DFT results

We ran hybrid DFT (HSE06) on the (11-20) surface of CdZn4SeTe4 [R3m] (4.3 Å film) and found that its theoretical lowest direct band-gap energy E_dir is 3.118 eV. We ran SCAN+rVV10 on Mg₂RuGa₃ [R-3m, No. 166] and found that its DOS within ~0.4 eV of EF is 0.363 states/eV per atom. We ran MS0 on Ba2CuAgNi2F12 [C2] and found that its net magnetization is 0.2 μ_B/atom. We ran HLE16 on Cu₄Zn₂SiGeS₈ [Amm2, No. 38] and found that its effective mass of electrons is 0.43 m_e. Experiment gives MgMoO4 (C2/m) an optical gap of 4.97 eV (the energy at which the edge's Urbach tails converge, from 100 to 500 K, by optical absorption, on a single crystal). When the Te_Mo defect in wolframite-type magnesium molybdate (with 25% tellurium) is calculated with PBE0+SOC, the theoretical largest spacing between adjacent energy levels near the Fermi level is 4.909 eV and the theoretical electronic gap between occupied and empty levels is 4.909 eV. When a (001)-oriented SrCuO₄ surface [P-1, No. 2] (6.1 Å thin film) is calculated with LDA+U (remark: doubtful: it includes the strain energy of another functional's geometry), the surface energy σ is 0.9 J/m^2. When the Pb_Ta defect in 1T-tantalum disulphide (with 25% lead) is calculated with optB88-vdW, the DOS within ~0.4 eV of EF is 0.302 states/eV per atom. When a sheet of NbMoS3Se [Pm] (4 layers) is calculated with HSE03, the theoretical energy band gap is 0.0 eV. We ran hybrid DFT (HSE06) on Mn₂HfWO₈ [Cmmm, No. 65] (remark: not the ground state) and found that its V/N is 12 Å³ per atom. We ran DFT-PBEsol on the neutral v_Se defect in CsCuSe [Cmcm, No. 63] (36-atom host supercell, chemical potentials taken from the elemental phases) and found that its E_f is 3.3 eV. We ran DFT-PBEsol on a (101)-oriented Y₃ScAg₂ surface [P4/mmm, No. 123] (17.0 Å thin film) and found that its theoretical energy band gap is 0.0 eV. We ran AM05 on Sc₂Ru₃Ni [R-3m, No. 166] and found that its DOS within ~0.4 eV of EF is 0.862 states/eV per atom. When the neutral v_Mg defect (next to 3 Ag, 1 Mg and 12 Zn) in Mg₃AgZn₈ [P3m1, No. 156] (36-atom host supercell, chemical potentials taken from the elemental phases) is calculated with BEEF-vdW, the E_f is 1.0 eV. We ran mTASK on an atomically thin sheet of MgB₂F₈ [C2/m, No. 12] (layer number N = 1) and found that its IP is 11.4 eV. We ran HISS on CaMnOS [Cmc2₁, No. 36] (remark: not the ground state) and found that its theoretical energy band gap is 3.5 eV. We ran DFT (r2SCAN) on the (110) surface of Ni5CuAl4 [P4/mmm] (8.1 Å film) and found that its average nearest-neighbor distance is 2.407 Å, its geometric slab thickness excluding atomic radii is 6.323 Å and its minimum atomic pair distance r_min is 2.328 Å. We ran r2SCAN+SOC on the (110) surface of HoPO4 [I41/amd] (4.9 Å film) (remark: doubtful: differences from other cells or methods may come from unequal k-meshes, smearings or other settings) and found that its largest single-atom μ_orb (magnitude) is 1.018 μ_B. We ran DFT (r2SCAN) on the neutral v_Mo defect in a sheet of MnTeMoO₆ (calculated in a cell of 36 atoms) (remark: doubtful) and found that its IP is 5.9 eV. We ran hybrid DFT (HSE06) on Cl substituting for P (9-fold site) in MgCo6P4 [P-6m2] (1 in 12) and found that its DOS within ~0.4 eV of EF is 0.313 states/eV per atom. When BaSr₂AlO [Pmmm, No. 47] is calculated with DFT (LDA), the DOS within ~0.4 eV of EF is 0.656 states/eV per atom. We ran PET-MAD-S 1.6 (machine-learned potential) on Ca3Mg2Al [P4/mmm] and found that its elastic stiffness constant C44 is 33.54 GPa, its Poisson's ratio νH in the Hill approximation is 0.245, its aggregate compressional wave velocity VP is 5.332 km/s, its speed of sound (shear waves, polycrystal) is 3.100 km/s and its Debye temperature from elastic constants is 331.1 K. When the neutral v_Al defect in Y₆Al₂N [Fm-3m, No. 225] (36-atom host supercell, chemical potentials taken from the elemental phases) is calculated with DFT (r2SCAN), the E_f is 3.4 eV. We ran HISS on Mg₂Ga₂S₂Se₃ [P-3m1, No. 164] and found that its theoretical lowest direct band-gap energy E_dir is 2.060 eV and its harmonic mean of the directional hole effective masses is 0.541 m_e. When the F_O defect (site 5 of 5) in clinohedrite (CaH₂ZnSiO₅) (1 out of 20) is calculated with DFT (r2SCAN), the a is 5.124 Å, the unit cell dimension b is 16.02 Å, the c-axis length is 5.459 Å, the mean distance between the dopant and its 2 nearest neighbours is 1.985 Å and the ΔV_atom/V_atom is 2.084 %.